DFT results

As measured, SnSe2 (P-3m1) has a volume of 25.73 Å³/atom (diffraction). We ran PET-OMAD-S+D3(BJ) (machine-learned potential) on 1T-SnSe2 and found that its volume is 23 Å³ per atom. We ran r²SCAN on Pd2Pt2GeSi in P-6m2 and found that its density of states within about 0.2 eV of the Fermi level is 0.546 states/eV per atom. We ran GGA-PBE on SnSiO4 in P21 (-1.5% uniaxial strain along [001]) and found that its energy relative to the unstrained cell is 0.346 meV/atom and its uniaxial stress, positive in tension is -0.386 GPa. When orthorhombic SiS2 is calculated with HSE, the calculated smallest direct gap is 4.171 eV. In the lab, TaC (Fm-3m) shows a density of 14.53 g/cm³ (NaCl type, theoretical (from lattice)) and a = 4.455 Å (face-centred cubic). When rocksalt TaC is calculated with GGA-PBEsol, the density is 14.61 g/cm³, the mean distance to the nearest neighbour is 2.222 Å, the lattice constant a is 4.443 Å and the mean distance from the Ta site to its 6 nearest neighbours is 2.222 Å. We ran PET-OMAD-S (machine-learned potential) on hcp Ti (+0.75% uniaxial strain along [0001]) and found that its energy relative to the unstrained cell is 0.420 meV/atom and its uniaxial stress, positive in tension is 1.079 GPa. When tetragonal SrZrO3 in I4/mcm is calculated with HSE06@PBE, the calculated smallest direct gap is 5.616 eV. When tetragonal YCd4PO4 in P4/mmm (+0.8% biaxial strain in the (001) plane) is calculated with DFT-LDA (remark: doubtful: the k-mesh, or the interpolation on it, may be too coarse), the density of states at the Fermi level is 0.012 states/eV per atom. When tetragonal ordered ZnS0.4Se0.6 in I-4m2 (+1.5% biaxial strain in the (100) plane) is calculated with WC, the hole mass (harmonic mean over directions) is 0.244 m_e. We ran GGA-PBEsol on PtInTl in F-43m and found that its energy of formation is -0.2 eV per atom. When orthorhombic ordered BaZr0.5Ti0.5O3 in Pmm2 is calculated with r²SCAN, the volume is 14 Å³ per atom. As measured, Mg (P63/mmc) at ambient pressure has a volume of 23.79 Å³/atom (diffraction). We ran PW91 on alpha-Mg (at 3 GPa) and found that its volume is 21 Å³ per atom.